Simulation summary

According to LDA, hawleyite (CdS) has a volume of 24.4 Å3/atom. In experiments on it, the volume is 24.81 Å³/atom (diffraction).
At the LDA level, InGaAl2N4 (space group Pm) shows a volume of 11.7 Å3/atom.
At the GGA-PBEsol level, diamond-cubic Ge (space group Fd-3m) shows a volume of 23.0 Å3/atom. When it is measured, the volume is 22.64 Å³/atom (298 K, diffraction).
At the GGA-PBE level, PbGeCSi (space group R3m) shows a volume of 20.5 Å3/atom.
At the LDA level, LaCu4Ni (space group Cmmm) shows a volume of 14.5 Å3/atom.
According to r²SCAN, Cd2HgZnS2Se2 (space group Aem2) has a volume of 25.7 Å3/atom.
At the PET-OMat-S (machine-learned potential) level, TiVSi4 (space group P21/m) shows a volume of 13.7 Å3/atom.
According to PET-OMat-S (machine-learned potential), ordered InSb0.75As0.25 (space group P-43m) has a volume of 34.7 Å3/atom.
According to MACE-MPA-0 (machine-learned potential), 1H-CaAlSi (space group P-6m2) has a volume of 22.4 Å3/atom.
At the r2SCAN+rVV10 level, LiSe (space group P63/mmc) shows a volume of 19.2 Å3/atom.
At the PET-MAD-S 1.6 (machine-learned potential) level, InAl3AsPSb2 (space group Pmm2) shows a volume of 26.7 Å3/atom.
According to r²SCAN, Y7ScIn4N12 (space group I4/mmm) has a volume of 13.8 Å3/atom.
According to GGA-PBEsol, Mg2CdZnO4 (space group Pm) has a volume of 12.9 Å3/atom.
According to PBE+D3(BJ), ordered Sn0.5Si0.5O2 (space group P21) has a volume of 14.4 Å3/atom.
According to PET-OMAD-S (machine-learned potential), YScAlN3 (space group P3m1) has a volume of 11.2 Å3/atom.
According to GGA-PBE, Pb2ZrTiO6 (space group I4mm) has a volume of 14.1 Å3/atom.
According to MACE-MPA-0 (machine-learned potential), TaNb2Ru9 (space group P-3m1) has a volume of 15.1 Å3/atom.
At the GGA-PBE level, HgZnSTe (space group Cm) shows a volume of 28.1 Å3/atom.
At the GGA-PBEsol level, Ga4TeS3Se2 (space group P1) shows a volume of 24.0 Å3/atom.
At the PET-OMat-S (machine-learned potential) level, AgCd (space group R-3m) shows a volume of 19.5 Å3/atom. As measured, AgCd (Pm-3m) has a volume of 18.46 Å³/atom (diffraction).
At the PET-MAD-S 1.6 (machine-learned potential) level, Mg2HgZnS4 (space group Pm) shows a volume of 22.7 Å3/atom.
At the revPBE level, Mg2ZnCdTe4 (space group Pm) shows a volume of 34.6 Å3/atom.
At the PET-OMat-S (machine-learned potential) level, Ag2CuAl2 (space group C2/m) shows a volume of 15.6 Å3/atom.
According to GGA-PBE, In3As2Sb (space group Imm2) has a volume of 31.8 Å3/atom.
At the PET-OMat-S (machine-learned potential) level, m-HfO2 shows a volume of 11.7 Å3/atom. As measured, it has a volume of 11.53 Å³/atom (diffraction).
At the PET-OMAD-S (machine-learned potential) level, ordered Mg0.5Cd0.5Se (space group Cm) shows a volume of 27.2 Å3/atom.
According to PBE+D3(BJ), MoReS2Se2 (space group Cm) has a volume of 18.1 Å3/atom.
According to r²SCAN, CsSnI2Cl (space group P4/mmm) has a volume of 43.7 Å3/atom.
According to SevenNet-0 (machine-learned potential), Zr2TaRuO8 (space group Imm2) has a volume of 12.5 Å3/atom.
At the GGA-PBE level, Li2Zn2PAs (space group R3m) shows a volume of 16.8 Å3/atom.
At the PET-OMat-S+D3(BJ) (machine-learned potential) level, ordered Hf0.5Ti0.5S2 (space group P2/m) shows a volume of 19.9 Å3/atom.
According to GGA-PBEsol, MgHgSi2S6 (space group R3) has a volume of 18.5 Å3/atom.